With rVV10, we obtain for Cu3V (space group No. 221) (remark: without LO-TO splitting) a highest Γ-point phonon frequency of 246 cm-1.
Calculations on In5P2AsSb2 (space group R3m) with PBEsol (remark: without LO-TO splitting) yield a highest Γ-point phonon frequency of 305 cm-1.
Calculations on TaScCa2O6 (space group No. 123) with HSE06 (remark: without LO-TO splitting) yield a highest Γ-point phonon frequency of 903 cm-1.
With rVV10, we obtain for PbIn2GeTe2 (space group No. 8) (remark: without LO-TO splitting) a highest Γ-point phonon frequency of 203 cm-1.
Calculations on BaHOBr (space group No. 186) (in the SrHOBr lattice) with r2SCAN (remark: without LO-TO splitting) yield a highest Γ-point phonon frequency of 3773 cm-1.
With PBEsol, we obtain for InMo3 (space group No. 123) (remark: without LO-TO splitting) a highest Γ-point phonon frequency of 269 cm-1.
With PET-OMat-S (machine-learned potential), we obtain for Mn2C (space group I4/mcm) (remark: without LO-TO splitting) a highest Γ-point phonon frequency of 506 cm-1.
With HSE06+D3, we obtain for bismuth selenide chloride (BiSeCl) (space group No. 186) (remark: without LO-TO splitting) a highest Γ-point phonon frequency of 215 cm-1.
With HSE06, we obtain for Al4CuIr (space group No. 12) (remark: without LO-TO splitting) a highest Γ-point phonon frequency of 427 cm-1.
With BLYP, we obtain for cubic antiperovskite Ca3GeO (space group No. 221) (2 GPa) (remark: without LO-TO splitting) a highest Γ-point phonon frequency of 341 cm-1.
With WC, we obtain for Ti3AlC (space group Pm-3m) (+1.2% biaxial strain in the (001) plane) (remark: without LO-TO splitting) a highest Γ-point phonon frequency of 724 cm-1.
Calculations on CuAg2KO2 (space group No. 139) with SevenNet-l3i5 (machine-learned potential) (remark: without LO-TO splitting) yield a highest Γ-point phonon frequency of 657 cm-1.
Calculations on Cu2PdZn3 (space group P4/mmm) with PBEsol (remark: without LO-TO splitting) yield a highest Γ-point phonon frequency of 208 cm-1.
Calculations on InGaPBi (space group No. 156) with HSE06 (remark: without LO-TO splitting) yield a highest Γ-point phonon frequency of 324 cm-1.
Calculations on SnIn2Ag2Sb (space group No. 115) with PBEsol (remark: without LO-TO splitting) yield a highest Γ-point phonon frequency of 143 cm-1.
Calculations on Ga4PAs2Sb (space group Pmm2) with r2SCAN (remark: without LO-TO splitting) yield a highest Γ-point phonon frequency of 354 cm-1.
Calculations on NbNi5 (space group P-62m) with PBEsol (remark: without LO-TO splitting) yield a highest Γ-point phonon frequency of 298 cm-1.
With PBEsol, we obtain for InGaO3 (space group Pcca) (remark: without LO-TO splitting) a highest Γ-point phonon frequency of 801 cm-1.
With PBEsol, we obtain for Zn2AgMgSe4 (space group No. 121) (remark: without LO-TO splitting) a highest Γ-point phonon frequency of 284 cm-1.
Calculations on ZnLaSi (space group No. 187) (+1% isotropic strain within the (0001) plane) with LDA (remark: without LO-TO splitting) yield a highest Γ-point phonon frequency of 317 cm-1.
Calculations on NiW (space group No. 51) with PET-OMat-S (machine-learned potential) (remark: without LO-TO splitting) yield a highest Γ-point phonon frequency of 244 cm-1.
With r2SCAN, we obtain for TiAg2MgSe4 (space group No. 82) (sheared by +0.75% between the [110] and [001] axes) (remark: without LO-TO splitting) a highest Γ-point phonon frequency of 322 cm-1.
Calculations on Cu5Au3 (space group No. 65) (3 GPa) with r2SCAN (remark: without LO-TO splitting) yield a highest Γ-point phonon frequency of 215 cm-1.
With MACE-MPA-0 (machine-learned potential), we obtain for Li2Tl2STe3 (space group C2) (+0.5% biaxial strain in the (001) plane) (remark: without LO-TO splitting) a highest Γ-point phonon frequency of 340 cm-1.
With GFN1-xTB (tight binding), we obtain for In5P4Sb (space group I-4m2) (-3% biaxial strain in the (001) plane) (remark: without LO-TO splitting) a highest Γ-point phonon frequency of 362 cm-1.
Calculations on AlZn2Au3 (space group No. 65) (2.5 GPa) with HSE06 (remark: without LO-TO splitting) yield a highest Γ-point phonon frequency of 258 cm-1.
With PET-OMat-S (machine-learned potential), we obtain for InGa5P6 (space group Pmm2) (remark: without LO-TO splitting) a highest Γ-point phonon frequency of 370 cm-1.
With GFN1-xTB (tight binding), we obtain for rhombohedral dibismuth tritelluride (remark: without LO-TO splitting) a highest Γ-point phonon frequency of 176 cm-1. Measurements on it find a highest zone-centre phonon of 133 cm⁻¹ (rhombohedral, 300 K, Raman).
With PET-OMAD-S (machine-learned potential), we obtain for CdAgCu (space group I4mm) (remark: doubtful: it relaxed to a cell whose proportions differ from the given one's by over 8%; without LO-TO splitting) a highest Γ-point phonon frequency of 171 cm-1.
Calculations on Pb2Pt (space group No. 225) (in the PtIn2 lattice) with r2SCAN (remark: without LO-TO splitting) yield a highest Γ-point phonon frequency of 146 cm-1.
Calculations on CuKH2 (space group No. 12) with r2SCAN (remark: without LO-TO splitting) yield a highest Γ-point phonon frequency of 1390 cm-1.
Calculations on Tl2LaCsI6 (space group No. 146) with PBEsol (remark: without LO-TO splitting) yield a highest Γ-point phonon frequency of 129 cm-1.